Simulation summary

With r²SCAN, we obtain for AgPt5S8 (211) (space group F-43m, No. 216) a surface energy γ of 0.72 J/m^2.
Calculations on PbBi11F36 (space group C2, No. 5) with r2SCAN0 (remark: the magnetic order is undecided) yield a net magnetic moment μ of 0.02 μB per atom.
With HSE06, as a correction to r2SCAN+rVV10, we obtain for Cu2HgSnSeS3 (110) (space group Cm, No. 8) (remark: from the mean of two faces 0.3 eV apart; a learned potential puts a cut that couldn't be used 0.11 J/m² lower) a HSE06 E_vac − E_VBM at the most stable surface of 5.42 eV and an electron affinity χ calculated with HSE06 of 4.64 eV.
With r2SCAN+rVV10, we obtain for orthorhombic KSCN a cell volume per atom of 20.2 Å³/atom. Experiment gives it a volume of 20.93 Å³/atom (diffraction).